Calculated properties

A Sn-for-Si substitution in monoclinic Lu2Si2O7 in C2/m (1/6 substitution) was studied in HSE06, where its computed widest gap near the Fermi level equals 6.024 eV and its computed gap between filled and empty levels equals 6.024 eV. Experimentally, undoped Lu2Si2O7 (C2/m) has an optical gap of 7.15 eV (10 K, exciton peak in synchrotron VUV luminescence excitation). Within PBEsol, a S-for-O substitution (site 2 of 3) in monoclinic RbTaP2O8 in C2/m (1/24 substitution) is found to have a computed widest gap near the Fermi level of 2.592 eV and a computed gap between filled and empty levels of 2.592 eV. Within r2SCAN, rhombohedral Ga3B2P5 in R3m is found to have a computed widest gap near the Fermi level of 0.843 eV and a computed gap between filled and empty levels of 0.843 eV. A Si-for-N substitution (next to 2 Ga and 4 Sc) in orthorhombic ordered Sc0.75Ga0.25N in Cmmm (dopant: Si, 6.25%) was studied in HSE06, where its computed widest gap near the Fermi level equals 0.287 eV and its computed gap between filled and empty levels equals 0.000 eV. A Ga-for-In substitution in orthorhombic perovskite YInO3 (dopant: Ga, 25%) was studied in HSE06, where its computed widest gap near the Fermi level equals 4.454 eV and its computed gap between filled and empty levels equals 4.454 eV. Experiment gives undoped YInO3 (P63cm) a band gap of 3.8 eV (powder, diffuse reflectance edge). A Hg-for-Na substitution (6-fold site) in monoclinic Na2ZnGe2S6 in Cc (1/8 substitution) was studied in HSE06, where its computed widest gap near the Fermi level equals 1.363 eV, its computed gap between filled and empty levels equals 0.852 eV, its net spin moment of the cell equals 1 μB and its largest spin moment on one atom equals 0.334 μB. In the lab, undoped Na2ZnGe2S6 (Cc) shows a band gap of 3.25 eV. hexagonal NaY3SiS7 in P6_3 was studied in DD-r2SCANH, where its computed widest gap near the Fermi level equals 3.497 eV and its computed gap between filled and empty levels equals 3.497 eV. Within rVV10, tetragonal ZnAl6SnN8 in P-42m is found to have a computed widest gap near the Fermi level of 1.941 eV and a computed gap between filled and empty levels of 1.941 eV.